Computed values

strontianite (SrCO3) by DFT (PBEsol) -> mean atomic volume 12.8 Å3/atom; vs experiment: volume = 12.84 Å³/atom (diffraction)
SrCaHfAlO6 [F-43m], -4.5% biaxial strain in the (001) plane by DFT (PBE) -> mean atomic volume 11.6 Å3/atom
Ba2InSbO6 [R-3] by DFT (PBE) -> mean atomic volume 14.7 Å3/atom
ordered Sn0.25Ge0.5Si0.25O2 [Imm2] by DFT (PBEsol) -> mean atomic volume 9.7 Å3/atom
SrV2GeO6 [Cc] by PBE+U -> mean atomic volume 13.4 Å3/atom
Ti2Pt3Se10 [P-3m1], -1.5% biaxial strain in the (11-20) plane by PBE+D3(BJ) -> mean atomic volume 20.1 Å3/atom
ordered Hf0.5Zr0.5GeO4 [I-4] by SevenNet-l3i5 (machine-learned potential) -> mean atomic volume 10.7 Å3/atom
thortveitite-type In2Si2O7, -1% biaxial strain in the (001) plane by CHGNet 0.3.0 (machine-learned potential) -> mean atomic volume 12.3 Å3/atom; vs experiment: unstrained In2Si2O7 (C2/m): volume = 11.89 Å³/atom (300 K, diffraction)
FeSi-type RhSi by DFT (PBEsol) -> mean atomic volume 12.8 Å3/atom; vs experiment: RhSi (P21/c): volume = 13.04 Å³/atom (diffraction)
Cd4SeSTe2 [Pm], -2.4% biaxial strain in the (001) plane by DFT (r2SCAN) -> mean atomic volume 30.4 Å3/atom
LiHg2Si2 [P4/mbm] by DFT (r2SCAN) -> mean atomic volume 19.6 Å3/atom
rhombohedral SbI3, -0.5% biaxial strain in the (0001) plane by PBE+D3(BJ) -> mean atomic volume 40.1 Å3/atom; vs experiment: unstrained SbI3 (R-3): volume = 42.20 Å³/atom (diffraction)
pilsenite (Bi4Te3) [R-3m] by DFT (LDA) -> mean atomic volume 33.3 Å3/atom; vs experiment: volume = 34.22 Å³/atom (diffraction)
wurtzite InN [P63mc], at 3 GPa by PBE+D3(BJ) -> mean atomic volume 15.4 Å3/atom; vs experiment: InN (P63mc) at ambient pressure: volume = 15.39 Å³/atom (diffraction)
Mg3SSe2 [P3m1], -0.5% uniaxial strain along [11-20] by DFT (PBE) -> mean atomic volume 25.5 Å3/atom
GaAlO3 [R-3] by DFT (PBE) -> mean atomic volume 9.4 Å3/atom